Task: estimate the Boltzmann equation in r²SCAN+rVV10 result for AsCuIn2S2 (No. 119).
Answer: off-diagonal fraction κ_OD/κ_L at 300 K (BTE, r2SCAN) 1.30 % and average phonon broadening relative to mode frequency at 300 K from the BTE with the r2SCAN functional 2.00 %

Task: estimate the Boltzmann equation in r²SCAN+rVV10 result for InSbTe3 (R3m).
Answer: off-diagonal fraction κ_OD/κ_L at 300 K (BTE, r2SCAN) 18.70 %, r2SCAN+vdW average phonon linewidth-to-frequency ratio at 300 K 5.7 % and lattice thermal conductivity (κ_xx + κ_yy + κ_zz)/3 at 300 K (r2SCAN, BTE) 0.75 W/mK

Task: estimate the Boltzmann equation in r²SCAN result for the rubidium neodymium telluride RbNdTe4 (No. 125).
Answer: off-diagonal fraction κ_OD/κ_L at 300 K (BTE, r2SCAN) 9.12 %, ratio of κ_L in the most conductive direction to that in the least conductive at 300 K (Boltzmann transport, r²SCAN) 2.92, κ_lat along the lowest-conductivity axis (T = 300 K, BTE, r²SCAN) 0.48 W/mK, average phonon broadening relative to mode frequency at 300 K from the BTE with the r2SCAN functional 2.59 % and average κ_L (r2SCAN, 300 K) 1.1 W/mK

Q: What does Boltzmann equation in r²SCAN give for NS3Sc3 (No. 62)?
A: The off-diagonal fraction κ_OD/κ_L at 300 K (BTE, r2SCAN) is 10.96 %, the ratio of κ_L in the most conductive direction to that in the least conductive at 300 K (Boltzmann transport, r²SCAN) is 2.82, the κ_lat along the lowest-conductivity axis (T = 300 K, BTE, r²SCAN) is 2.10 W/mK, the average phonon broadening relative to mode frequency at 300 K from the BTE with the r2SCAN functional is 1.91 % and the average κ_L (r2SCAN, 300 K) is 3.42 W/mK.

Task: estimate the Boltzmann equation in r²SCAN result for CaTiGeO5 (C2/c).
Answer: off-diagonal fraction κ_OD/κ_L at 300 K (BTE, r2SCAN) 36.06 %, ratio of κ_L in the most conductive direction to that in the least conductive at 300 K (Boltzmann transport, r²SCAN) 1.41, κ_lat along the lowest-conductivity axis (T = 300 K, BTE, r²SCAN) 2.10 W/mK, average phonon broadening relative to mode frequency at 300 K from the BTE with the r2SCAN functional 6.42 %, lattice thermal conductivity (κ_xx + κ_yy + κ_zz)/3 at 300 K (r2SCAN, BTE) 2.59 W/mK and mean phonon thermal conductivity κ_ph at 300 K and 20 nm grain size calculated with the r2SCAN functional 2.26 W/mK

Q: What does Boltzmann equation in r²SCAN give for half-Heusler hafnium nickel stannide (No. 216)?
A: The off-diagonal fraction κ_OD/κ_L at 300 K (BTE, r2SCAN) is 0.41 %, the ratio of κ_L in the most conductive direction to that in the least conductive at 300 K (Boltzmann transport, r²SCAN) is 1.00, the κ_lat along the lowest-conductivity axis (T = 300 K, BTE, r²SCAN) is 19.05 W/mK, the average phonon broadening relative to mode frequency at 300 K from the BTE with the r2SCAN functional is 0.53 % and the average κ_L (r2SCAN, 300 K) is 19.05 W/mK.
When HfNiSn (F-43m) is measured, the thermal conductivity is 7 W/(m K) (half-Heusler, MgAgAs type, 298 K).

Task: estimate the Boltzmann equation in r²SCAN result for α-trisilicon tetranitride (No. 159).
Answer: off-diagonal fraction κ_OD/κ_L at 300 K (BTE, r2SCAN) 0.37 %, ratio of κ_L in the most conductive direction to that in the least conductive at 300 K (Boltzmann transport, r²SCAN) 1.31, κ_lat along the lowest-conductivity axis (T = 300 K, BTE, r²SCAN) 139.73 W/mK, average phonon broadening relative to mode frequency at 300 K from the BTE with the r2SCAN functional 0.17 % and average κ_L (r2SCAN, 300 K) 154.0 W/mK
Experiment gives it a thermal conductivity of 59 W/(m K) (300 K).

Q: What does Boltzmann equation in r²SCAN give for SrP2O6 (P21/c)?
A: The off-diagonal fraction κ_OD/κ_L at 300 K (BTE, r2SCAN) is 16.14 %, the ratio of κ_L in the most conductive direction to that in the least conductive at 300 K (Boltzmann transport, r²SCAN) is 2.14, the κ_lat along the lowest-conductivity axis (T = 300 K, BTE, r²SCAN) is 1.27 W/mK, the average phonon broadening relative to mode frequency at 300 K from the BTE with the r2SCAN functional is 2.80 % and the average κ_L (r2SCAN, 300 K) is 1.82 W/mK.

Q: What does Boltzmann equation in r²SCAN+rVV10 give for the rubidium silver phosphide Rb3Ag3P2 (No. 166)?
A: The off-diagonal fraction κ_OD/κ_L at 300 K (BTE, r2SCAN) is 11.26 %, the ratio of κ_L in the most conductive direction to that in the least conductive at 300 K (Boltzmann transport, r²SCAN) is 1.10, the κ_lat along the lowest-conductivity axis (T = 300 K, BTE, r²SCAN) is 0.84 W/mK, the average phonon broadening relative to mode frequency at 300 K from the BTE with the r2SCAN functional is 2.91 % and the lattice thermal conductivity (κ_xx + κ_yy + κ_zz)/3 at 300 K (r2SCAN, BTE) is 0.90 W/mK.

Task: estimate the Boltzmann equation in r²SCAN+rVV10 result for the scandium indium sulfide ScInS3 (No. 36).
Answer: off-diagonal fraction κ_OD/κ_L at 300 K (BTE, r2SCAN) 2.26 %, ratio of κ_L in the most conductive direction to that in the least conductive at 300 K (Boltzmann transport, r²SCAN) 5.94, lowest directional κ_L at 300 K (r2SCAN+vdW) 1.39 W/mK, r2SCAN+vdW average phonon linewidth-to-frequency ratio at 300 K 1.8 % and lattice thermal conductivity (κ_xx + κ_yy + κ_zz)/3 at 300 K (r2SCAN, BTE) 5.19 W/mK

Task: estimate the Boltzmann equation in r²SCAN result for Zr3SnO8 (P-43m).
Answer: off-diagonal fraction κ_OD/κ_L at 300 K (BTE, r2SCAN) 16.58 %, ratio of κ_L in the most conductive direction to that in the least conductive at 300 K (Boltzmann transport, r²SCAN) 1.00, κ_lat along the lowest-conductivity axis (T = 300 K, BTE, r²SCAN) 4.03 W/mK, average phonon broadening relative to mode frequency at 300 K from the BTE with the r2SCAN functional 3.53 %, lattice thermal conductivity (κ_xx + κ_yy + κ_zz)/3 at 300 K (r2SCAN, BTE) 4.03 W/mK and mean phonon thermal conductivity κ_ph at 300 K and 20 nm grain size calculated with the r2SCAN functional 2.99 W/mK

Task: estimate the Boltzmann equation in r²SCAN+rVV10 result for ordered ZnTe0.5Se0.5 (No. 156).
Answer: off-diagonal fraction κ_OD/κ_L at 300 K (BTE, r2SCAN) 0.47 %, ratio of κ_L in the most conductive direction to that in the least conductive at 300 K (Boltzmann transport, r²SCAN) 1.10, κ_lat along the lowest-conductivity axis (T = 300 K, BTE, r²SCAN) 10.64 W/mK, average phonon broadening relative to mode frequency at 300 K from the BTE with the r2SCAN functional 1.02 % and isotropically averaged lattice contribution to the thermal conductivity at 300 K (vdW-corrected r2SCAN) 11.33 W/mK

Task: estimate the Boltzmann equation in r²SCAN+rVV10 result for the calcium tin oxide CaSn2O3 (No. 62).
Answer: off-diagonal fraction κ_OD/κ_L at 300 K (BTE, r2SCAN) 3.00 %, ratio of the largest to the smallest principal lattice thermal conductivity at 300 K in r2SCAN with van der Waals interactions 4.15, κ_lat along the lowest-conductivity axis (T = 300 K, BTE, r²SCAN) 2.47 W/mK, r2SCAN+vdW average phonon linewidth-to-frequency ratio at 300 K 2.2 % and lattice thermal conductivity (κ_xx + κ_yy + κ_zz)/3 at 300 K (r2SCAN, BTE) 6.07 W/mK

Task: estimate the Boltzmann equation in r²SCAN result for the radium germanide Ra2Ge (No. 62).
Answer: off-diagonal fraction κ_OD/κ_L at 300 K (BTE, r2SCAN) 13.04 % and mean phonon Γ/ω (r2SCAN, 300 K) 3.1 %

Q: What does Boltzmann equation in r²SCAN+rVV10 give for defect chalcopyrite CdGa2Te4 (I-4)?
A: The off-diagonal fraction κ_OD/κ_L at 300 K (BTE, r2SCAN) is 1.00 %, the ratio of κ_L in the most conductive direction to that in the least conductive at 300 K (Boltzmann transport, r²SCAN) is 1.16, the κ_lat along the lowest-conductivity axis (T = 300 K, BTE, r²SCAN) is 3.32 W/mK, the average phonon broadening relative to mode frequency at 300 K from the BTE with the r2SCAN functional is 1.00 % and the isotropically averaged lattice contribution to the thermal conductivity at 300 K (vdW-corrected r2SCAN) is 3.49 W/mK.

Q: What does Boltzmann equation in r²SCAN give for AlBF2O3Ra (No. 190)?
A: The off-diagonal fraction κ_OD/κ_L at 300 K (BTE, r2SCAN) is 5.72 %, the ratio of κ_L in the most conductive direction to that in the least conductive at 300 K (Boltzmann transport, r²SCAN) is 1.32, the κ_lat along the lowest-conductivity axis (T = 300 K, BTE, r²SCAN) is 2.67 W/mK, the average phonon broadening relative to mode frequency at 300 K from the BTE with the r2SCAN functional is 2.56 % and the average κ_L (r2SCAN, 300 K) is 3.23 W/mK.

Task: estimate the Boltzmann equation in r²SCAN+rVV10 result for Ag2Ga2STe3 (No. 5).
Answer: off-diagonal fraction κ_OD/κ_L at 300 K (BTE, r2SCAN) 11.99 %, ratio of κ_L in the most conductive direction to that in the least conductive at 300 K (Boltzmann transport, r²SCAN) 1.37, κ_lat along the lowest-conductivity axis (T = 300 K, BTE, r²SCAN) 0.62 W/mK, average phonon broadening relative to mode frequency at 300 K from the BTE with the r2SCAN functional 4.07 % and lattice thermal conductivity (κ_xx + κ_yy + κ_zz)/3 at 300 K (r2SCAN, BTE) 0.76 W/mK

Task: estimate the Boltzmann equation in r²SCAN result for the silver zinc indium telluride AgZn2InTe4 (No. 121).
Answer: off-diagonal fraction κ_OD/κ_L at 300 K (BTE, r2SCAN) 2.27 %, ratio of κ_L in the most conductive direction to that in the least conductive at 300 K (Boltzmann transport, r²SCAN) 1.07, κ_lat along the lowest-conductivity axis (T = 300 K, BTE, r²SCAN) 3.61 W/mK, average phonon broadening relative to mode frequency at 300 K from the BTE with the r2SCAN functional 1.67 %, lattice thermal conductivity (κ_xx + κ_yy + κ_zz)/3 at 300 K (r2SCAN, BTE) 3.77 W/mK and mean phonon thermal conductivity κ_ph at 300 K and 50 nm grain size calculated with the r2SCAN functional 1.5 W/mK

Task: estimate the Boltzmann equation in r²SCAN result for ordered CdSe0.2S0.8 (No. 160).
Answer: off-diagonal fraction κ_OD/κ_L at 300 K (BTE, r2SCAN) 1.43 %, ratio of κ_L in the most conductive direction to that in the least conductive at 300 K (Boltzmann transport, r²SCAN) 1.11, κ_lat along the lowest-conductivity axis (T = 300 K, BTE, r²SCAN) 7.55 W/mK, average phonon broadening relative to mode frequency at 300 K from the BTE with the r2SCAN functional 1.31 % and lattice thermal conductivity (κ_xx + κ_yy + κ_zz)/3 at 300 K (r2SCAN, BTE) 8.11 W/mK

Q: What does Boltzmann equation in r²SCAN+rVV10 give for the zinc manganese gallium sulfide ZnMnGa4S8 (No. 81)?
A: The off-diagonal fraction κ_OD/κ_L at 300 K (BTE, r2SCAN) is 1.00 % and the average phonon broadening relative to mode frequency at 300 K from the BTE with the r2SCAN functional is 0.90 %.

Task: estimate the Boltzmann equation in r²SCAN result for the barium palladium sulfide BaPdS2 (No. 63).
Answer: off-diagonal fraction κ_OD/κ_L at 300 K (BTE, r2SCAN) 6.84 %, ratio of κ_L in the most conductive direction to that in the least conductive at 300 K (Boltzmann transport, r²SCAN) 1.84, κ_lat along the lowest-conductivity axis (T = 300 K, BTE, r²SCAN) 1.26 W/mK, average phonon broadening relative to mode frequency at 300 K from the BTE with the r2SCAN functional 3.05 % and average κ_L (r2SCAN, 300 K) 1.6 W/mK

Task: estimate the Boltzmann equation in r²SCAN+rVV10 result for GeInSe (No. 166).
Answer: off-diagonal fraction κ_OD/κ_L at 300 K (BTE, r2SCAN) 0.37 %, ratio of κ_L in the most conductive direction to that in the least conductive at 300 K (Boltzmann transport, r²SCAN) 8.39, lowest directional κ_L at 300 K (r2SCAN+vdW) 1.93 W/mK, r2SCAN+vdW average phonon linewidth-to-frequency ratio at 300 K 0.6 % and lattice thermal conductivity (κ_xx + κ_yy + κ_zz)/3 at 300 K (r2SCAN, BTE) 11.46 W/mK

Q: What does Boltzmann equation in r²SCAN give for TaON (tantalum oxide nitride) (No. 12)?
A: The off-diagonal fraction κ_OD/κ_L at 300 K (BTE, r2SCAN) is 4.31 %, the ratio of κ_L in the most conductive direction to that in the least conductive at 300 K (Boltzmann transport, r²SCAN) is 1.84, the smallest principal value of the lattice thermal conductivity tensor at 300 K calculated with the r²SCAN functional is 6.68 W/mK, the average phonon broadening relative to mode frequency at 300 K from the BTE with the r2SCAN functional is 1.92 % and the lattice thermal conductivity (κ_xx + κ_yy + κ_zz)/3 at 300 K (r2SCAN, BTE) is 8.63 W/mK.

Task: estimate the Boltzmann equation in r²SCAN result for SrGa4O7 (C2/c).
Answer: off-diagonal fraction κ_OD/κ_L at 300 K (BTE, r2SCAN) 8.82 %, ratio of κ_L in the most conductive direction to that in the least conductive at 300 K (Boltzmann transport, r²SCAN) 1.67, κ_lat along the lowest-conductivity axis (T = 300 K, BTE, r²SCAN) 3.84 W/mK, mean phonon Γ/ω (r2SCAN, 300 K) 1.7 % and average κ_L (r2SCAN, 300 K) 4.87 W/mK